Calculated properties

Calculations on Y4Zn2Al (No. 166) with DFT (PBEsol) yield a B_0 of 52 GPa.
Calculations on In3GaAs2Sb2 (No. 25) (ε_biax = +3% in the (001) plane, all other strains zero) with HSE06 hybrid DFT yield a computed E_gap of 0.00 eV.
With rVV10, we obtain for C9H11NO3 (No. 1) (under 1 GPa) a computed E_gap of 3.31 eV.
Calculations on CoPt2Ni3Si6 (No. 99) with LAK yield a density of states N(E) averaged over approximately E_F ± 0.4 eV of 0.230 states/eV per atom.
With DFT (PBEsol), we obtain for NaLiZnTe2 (No. 119) a density of 4.512 g/cm3, an average nearest-neighbor distance of 2.870 angstrom, an a-axis length of 4.246 angstrom, a c-axis lattice parameter of 14.31 angstrom and an average of the 8 shortest interatomic distances from the Na site of 3.561 angstrom.
With DFT (PBEsol), we obtain for KPF6 (No. 148) a mean atomic volume of 13.6 Å^3/atom. Measurements on KPF6 (Pa-3) find a volume of 14.32 Å³/atom (diffraction).
With r2SCAN+D3(BJ), we obtain for K6H4ClF (No. 12) a mean atomic volume of 22.8 Å^3/atom.
Calculations on rhombohedral LaAlO3 (+2% (10-10) biaxial strain) with PET-OMat-S (machine-learned potential) yield a mean atomic volume of 11.4 Å^3/atom. In the lab, unstrained LaAlO3 (R-3c) shows a volume of 11.05 Å³/atom (diffraction).
With HSE06 hybrid DFT, we obtain for Ta5Mo (P-3m1) (remark: doubtful: it includes the strain energy of another functional's geometry) a ΔH_f of -0.07 eV per atom.
With DFT (PBEsol), we obtain for MoCo7 (No. 47) a mean atomic volume of 10.9 Å^3/atom.
Calculations on Ag2Cu4Pt (No. 44) with PET-OMAD-S (machine-learned potential) yield a ΔH_f of 0.03 eV per atom.
Calculations on Ti5Co3 (No. 123) (under 3 GPa) with DFT-LDA (remark: doubtful: the result may owe much to the strain of another method's geometry) yield a DOS spin polarization near E_F of -0.06 % and a largest local magnetic moment (spin contribution) of 0.240 Bohr magnetons.
With evGW0@r2SCAN, we obtain for PbSbAsO6 (No. 149) (lattice fixed to that of BaSbAsO6) a computed E_gap of 4.61 eV.
With r2SCAN meta-GGA, we obtain for Na2YBiTe4 (No. 10) a G_H of 19.22 GPa, a Young's modulus E in the Hill approximation of 47.84 GPa, a polycrystalline Poisson's ratio ν (Hill average) of 0.244, a longitudinal sound velocity v_l (polycrystalline) of 3.224 km/s and a S-wave velocity of the polycrystalline material of 1.875 km/s.
Calculations on Rb2ZnSnTe4 (I-42m) (-1% uniaxial strain along [001]) with DFT-LDA yield an electron band mass of 0.32 m0.
With rev-vdW-DF2, we obtain for orthorhombic SiS2 (No. 72) (-3% (010) biaxial strain) a strong-absorption onset (α = 10 μm⁻¹) of 3.828 eV, a power reflection coefficient at 589 nm of 17.19 %, a refractive index at 589 nm of 2.417, an absorption index k at 589 nm of 0.000, a refractive index at 193 nm of 2.828 and an absorption index k at 193 nm of 1.635.